B2 TiTc, (310) surface by r2SCAN → surface energy 2.82 J/m²
Dy₂Hg₃ [P2₁/m, no. 11] by r2SCAN → volume 24.5 Å³ per atom
CaPbTe₂ [P4/mmm, no. 123], temperature: 300, mass of: Ca, mass: 207.2 by Boltzmann equation in r2SCAN, with Ca's mass set to 207.2 → mean lattice thermal conductivity at 300 K by the Boltzmann equation in r2SCAN, with one element's mass changed 2.08 W/(m K), lattice thermal conductivity in its best direction at 300 K by the Boltzmann equation in r2SCAN, with one element's mass changed 2.23 W/(m K), lattice thermal conductivity in its worst direction at 300 K by the Boltzmann equation in r2SCAN, with one element's mass changed 2.01 W/(m K), ratio of the best direction's lattice thermal conductivity to the worst's at 300 K by the Boltzmann equation in r2SCAN, with one element's mass changed 1.11, mean lattice thermal conductivity with one isotope of each element at 300 K by the Boltzmann equation in r2SCAN, with one element's mass changed 2.09 W/(m K), mean width of the phonons, as a share of their frequency, at 300 K by the Boltzmann equation in r2SCAN, with one element's mass changed 3.33 %
Sr₃MgIn [Cmcm, no. 63] by r2SCAN+rVV10 → volume 38.1 Å³ per atom
Y₃ScO₆ [R3, no. 146], temperature: 600, bands: hse06, carriers: holes, doping: 19 by phonons at Γ and the response to a field (r2SCAN+rVV10) → static permittivity, as AMSET was given it 15.9, polar phonon's effective energy 76 meV
Pd5Al6 [Immm] by r2SCAN, at 300 K with vibrations → volume at 300 K with vibrations by r2SCAN 15.13 Å³ per atom
Y₄AsS₂ [Cmcm, no. 63] by r2SCAN, with independent particles → film's extinction coefficient k at 365 nm 1.42, film's refractive index n at 365 nm 2.17
CuScSe2 [R3m] by r2SCAN → volume 21.3 Å³ per atom
β-lanthanum scandium borate [R32, no. 155] by r2SCAN → formation energy -3.30 eV per atom
triclinic cupric tungstate by r2SCAN+U → theoretical least direct gap 2.24 eV, theoretical band gap with spin-orbit coupling 2.12 eV; vs measured: band gap 2.3 eV (triclinic, wolframite-related, 300 K, optical absorption)
CoSb2O6 [P-31m] by Boltzmann equation in r2SCAN+U (remark: without scattering by spins) → ratio of the best direction's lattice thermal conductivity to the worst's at 300 K by the Boltzmann equation in r2SCAN+U 1.46, lattice thermal conductivity in its worst direction at 300 K by the Boltzmann equation in r2SCAN+U 9.30 W/(m K), mean lattice thermal conductivity in r2SCAN+U at 300 K 12.1 W/(m K)
Ga₂Al₂Sb₂O₉ [Pbam, no. 55] by r2SCAN+U → volume 12.4 Å³ per atom